Formula & Symmetry & Case & Functional & Volume [Å³ per atom] & experiment \\
\hline
SnSi$_{4}$C$_{5}$ & No. 160 & under biaxial strain of -0.75% in the (10$\bar{1}$0) plane & GFN1-xTB (tight binding) & 12 & - \\
wurtzite AgBr & - & - & DFT-PBEsol & 29 & AgBr (Fm-3m): volume = 24.07 Å³/atom (diffraction) \\
perovskite MgGeO3 & Pnma & - & rigid-ion Morse (force field) & 9 & MgGeO3 (C2/c): volume = 10.88 Å³/atom (293 K, diffraction) \\
HfZr$_{3}$O$_{8}$ & No. 6 & - & DFT-PBEsol & 21 & - \\